| crystal | symmetry | case | functional | remark | result | measured |
|---|---|---|---|---|---|---|
| zircon-type lutetium orthovanadate | I4<sub>1</sub>/amd, no. 141 | - | B3LYP | - | calculated E<sub>g</sub> 4.78 eV | band gap = 3.76 eV (optical absorption) |
| BaHo2CuO5 | Pnma | - | revPBE+D3 | - | a 12.119 Å; cell parameter along the b axis 5.646 Å; lattice constant c 7.120 Å | a = 12.182, b = 5.663, c = 7.134 Å (diffraction, on the paper's own axes) |
| B3 beryllium sulfide | - | on the r2SCAN structure | G0W0@r2SCAN | - | calculated smallest direct band-gap energy E<sub>g</sub>,dir 7.61 eV | - |
| PbO (lead(II) oxide) | P4/nmm, no. 129 | - | HSEsol | - | calculated smallest direct band-gap energy E<sub>g</sub>,dir 3.01 eV | smallest direct gap = 2.84 eV (300 K, optical absorption) |
| K<sub>2</sub>AgIn<sub>3</sub>Se<sub>6</sub> | C2/c, no. 15 | - | r2SCANh | - | calculated smallest direct band-gap energy E<sub>g</sub>,dir 2.16 eV | - |
| scandium aluminate perovskite | Pnma, no. 62 | - | r2SCAN+rVV10 | - | mean atomic volume 9.2 A^3/atom | volume = 9.30 Å³/atom (293 K, diffraction) |
| gahnite (zinc aluminate) | - | - | AM05 | - | B<sub>0</sub> 199 GPa | bulk modulus = 201.7 GPa (gahnite, powder, isothermal, third-order Birch-Murnaghan, unusually high K' = 7.62) |
| rock-salt RbCl | Fm-3m | - | r²SCAN | of the electrons alone, at long wavelengths | RI 1.50; birefringence 0.000 | refractive index = 1.53 (at 351 nm) |
| Li<sub>2</sub>B<sub>4</sub>O<sub>7</sub> (lithium tetraborate) | I4<sub>1</sub>cd, no. 110 | - | r2SCAN+D4 | - | static relative permittivity 6.7 | static permittivity = 9.5 (single crystal, (110) cut, <001> propagation SAW substrate) |
| vaesite (nickel disulfide) | - | - | vdW-DF3-opt2 | in its own antiferromagnetic order | total magnetic moment per atom 0.00 μ_B/atom | - |
| γ-copper(I) bromide | F-43m, no. 216 | - | PET-MAD, harmonic, on a structure that the potential relaxed and DFT didn't | without LO-TO splitting | highest Γ-point phonon frequency 136 cm⁻¹ | highest zone-centre phonon = 135 cm⁻¹ (77 K, inelastic neutron scattering) |
| SrMgF<sub>4</sub> (strontium magnesium fluoride) | P2<sub>1</sub>, no. 4 | - | revTPSS | - | mean atomic volume 13.5 A^3/atom | volume = 13.31 Å³/atom (298 K, diffraction) |
| cubic barium fluoride | Fm-3m, no. 225 | - | GGA-PBEsol | - | C33 96.0 GPa; C44 26.1 GPa; C66 26.1 GPa | C44 = 25.68 GPa (single crystal, 298 K) |
| BaSnS2 | P21/c | - | HSE | - | calculated smallest direct band-gap energy E<sub>g</sub>,dir 2.36 eV | band gap = 2.4 eV (monoclinic) |
| YAG garnet | - | - | revPBE+D3 | - | isotropic modulus of rigidity 106 GPa; isotropic modulus of elasticity E 264 GPa; Poisson's ratio of a randomly oriented polycrystal 0.249; C11 314 GPa; C12 106 GPa; C13 106 GPa | shear modulus = 113 GPa, Young's modulus = 282 GPa (garnet, single crystal), Poisson's ratio = 0.25 (single crystal, 295 K, from measured single-crystal elastic constants), C11 = 333.5 GPa (garnet), C12 = 112 GPa (single crystal, 298 K) |
| Dy2O3 | Ia-3 | on the r2SCAN structure | PBE0 | 4f levels left out | calculated smallest direct band-gap energy E<sub>g</sub>,dir 6.22 eV | band gap = 5.0 eV |
| kesterite-type copper zinc germanium selenide | - | - | r²SCAN | - | calculated E<sub>g</sub> 0.28 eV | band gap = 1.38 eV (powder, diffuse reflectance) |
| γ-copper(I) iodide | - | - | HSE06+D3 | - | B<sub>0</sub> 46 GPa | bulk modulus = 35.5 GPa |
| iridarsenite (iridium diarsenide) | - | - | r2SCAN0 | - | calculated smallest direct band-gap energy E<sub>g</sub>,dir 2.43 eV | - |
| Nb<sub>2</sub>AlC MAX phase | - | - | AM05 | - | a 3.083 Å; lattice constant c 13.869 Å | a = 3.1, c = 13.8 Å (MAX phase) |
| Eu<sub>3</sub>S<sub>4</sub> (europium(II,III) sulfide) | I-43d, no. 220 | - | r2SCAN+rVV10 | - | spin contribution to the Eu magnetic moment 6.46 μB | - |
| alpha-tin selenide | - | - | r²SCAN | - | C33 27.4 GPa; C44 29.2 GPa; C66 15.5 GPa | - |
| Cu<sub>2</sub>ZnSiS<sub>4</sub> (copper zinc silicon sulfide) | Pmn2<sub>1</sub>, no. 31 | - | rVV10 | - | mean atomic volume 18.6 A^3/atom | volume = 18.26 Å³/atom (296 K, diffraction) |
| KNb<sub>3</sub>O<sub>8</sub> (potassium triniobate) | Cmcm, no. 63 | - | r2SCAN+D3 | without LO-TO splitting | highest Γ-point phonon frequency 999 cm⁻¹ | - |